Calculated properties

At the HSE level, Ac$_{2}$AlVO$_{6}$ (I4/mmm) shows a volume of 11.9 Å³ per atom.

At the r2SCAN+U level, NaCu$_{3}$O$_{4}$ (Pm$\bar{3}$n) shows a volume of 10.0 Å³ per atom.

According to r2SCAN+rVV10, TlCl (Pnma) has a volume of 29.6 Å³ per atom. In experiments on TlCl (Pm-3m), the volume is 29.68 Å³/atom (diffraction).

At the r2SCAN+U level, CaCo3V4O12 (P1) shows a volume of 9.9 Å³ per atom.

At the r²SCAN level, ordered NiGe$_{0.875}$Si$_{0.125}$ (Pm) shows a volume of 13.1 Å³ per atom.

At the r²SCAN level, hexagonal Y$_{2}$O$_{2}$S (P$\bar{3}$m1) shows a volume of 16.4 Å³ per atom.

At the r²SCAN level, CsCu$_{2}$S$_{2}$ (I4/mmm) shows a volume of 21.6 Å³ per atom.

At the r²SCAN level, Tl$_{3}$Ta$_{24}$S$_{16}$ (P2) shows a volume of 19.9 Å³ per atom.

At the r²SCAN level, FeCo2Ge4 (C2/m) shows a volume of 14.5 Å³ per atom.

According to r2SCAN+rVV10, NbXeF$_{7}$ (P2$_{1}$/c) has a volume of 17.1 Å³ per atom.

At the r2SCAN+rVV10 level, Ti$_{16}$N$_{17}$ (P$\bar{6}$m2) shows a volume of 9.5 Å³ per atom.

At the HSE06+D3 level, Cs3AsSe3 (P213) shows a volume of 39.3 Å³ per atom.